{"formula": "HfMnO6Sr2", "sg": "I4/m", "xc": "PBEsol", "remark": "doubtful", "mean electron effective mass [m_e]": 0.87}
{"formula": "HLi", "sg": "Fm-3m", "case": "uniaxial strain ε = -1.5% along [110]", "xc": "MACE-MPA-0 (machine-learned potential)", "volume [Å³/atom]": 7.9, "experiment": "unstrained HLi (Fm-3m): volume = 8.45 Å³/atom (diffraction)"}